{"formula": "wurtzite CuCl", "case": "(10-10) slab, 10.0 Å film", "xc": "PBEsol", "computed minimum direct band gap [eV]": 1.243, "measured": "bulk CuCl (F-43m): band gap 3.31 eV"}
{"formula": "Zn3SO2", "sg": "Cmc21, orthorhombic", "case": "(110) slab, 10.2 Å film", "xc": "HSE06@PBE", "computed minimum direct band gap [eV]": 3.199}
{"formula": "InGa2As3", "sg": "Imm2, orthorhombic", "case": "(100) slab, 10.2 Å film", "xc": "HSEsol", "computed minimum direct band gap [eV]": 1.578}
{"formula": "SnPtS2Se2", "sg": "Pm, monoclinic", "xc": "HSE06@PBE", "computed minimum direct band gap [eV]": 1.676}
{"formula": "γ-CuI", "sg": "F-43m", "case": "(110) surface, 19.0 Å film", "xc": "HSEsol", "computed minimum direct band gap [eV]": 2.727, "measured": "bulk CuI (F-43m): band gap 3.0 eV"}
{"formula": "stishovite (SiO2)", "sg": "P42/mnm, tetragonal", "case": "(110) slab, 8.8 Å film", "xc": "LDA", "computed minimum direct band gap [eV]": 3.530, "measured": "bulk SiO2 (P42/mnm): optical gap 8.75 eV (single crystal, 290 K, optical absorption threshold)"}
{"formula": "Ga2TeSe", "sg": "R3m, rhombohedral", "case": "2D sheet, 3 layers", "xc": "PBE+D3", "computed minimum direct band gap [eV]": 0.630, "measured": "GaTe0.5Se0.5 (alloy, monoclinic, C2/m): band gap 1.8 eV (nanostructure, photoluminescence)"}
{"formula": "MoWS4", "sg": "C2/m", "case": "sheet, 3 layers", "xc": "PBE+D3(BJ)", "computed minimum direct band gap [eV]": 1.569, "measured": "bulk MoWS4 (alloy, P63/mmc): smallest direct gap 1.85 eV (photoluminescence)"}
{"formula": "chalcopyrite CuGaSe2", "case": "(110) slab, 5.9 Å film", "xc": "PW91", "computed minimum direct band gap [eV]": 0.976, "measured": "bulk CuGaSe2 (chalcopyrite, I-42d): band gap 1.7 eV (direct)"}
{"formula": "InGaSb2", "sg": "P3m1, trigonal", "case": "(11-20) slab, 9.1 Å film", "xc": "r2SCAN+rVV10", "computed minimum direct band gap [eV]": 1.229, "measured": "bulk Ga0.5In0.5Sb (alloy, F-43m): band gap 0.43 eV"}
{"formula": "Cd2SeTe", "sg": "P3m1, trigonal", "xc": "BLYP", "remark": "doubtful: the gap is so narrow that the bands may be crossed or inverted", "computed minimum direct band gap [eV]": 0.122}
{"formula": "Li3AlGa2O6", "sg": "C2/m, monoclinic", "case": "(100) slab, 12.6 Å film", "xc": "PBEsol", "remark": "doubtful: the gap is so narrow that the bands may be crossed or inverted", "computed minimum direct band gap [eV]": 0.164}
{"formula": "PbCdTe2", "sg": "R3m, rhombohedral", "case": "2D sheet, 2 layers", "xc": "HSE06@PBE", "remark": "doubtful: the k-mesh, or the interpolation on it, may be too coarse", "computed minimum direct band gap [eV]": 1.393}
{"formula": "MgZnO2", "sg": "R-3m", "case": "(10-10) surface, 3.5 Å film", "xc": "HSE06+D3(BJ)", "computed minimum direct band gap [eV]": 2.933, "measured": "MgZnO2 (alloy, P63mc): band gap 4.5 eV (film)"}
{"formula": "SnPtSe4", "sg": "C2/m", "case": "sheet, 1 layer", "xc": "SCAN", "computed minimum direct band gap [eV]": 1.524}
{"formula": "ThGeO4", "sg": "I41/a, tetragonal", "case": "(001) slab, 8.6 Å film", "xc": "HSE06", "computed minimum direct band gap [eV]": 5.559}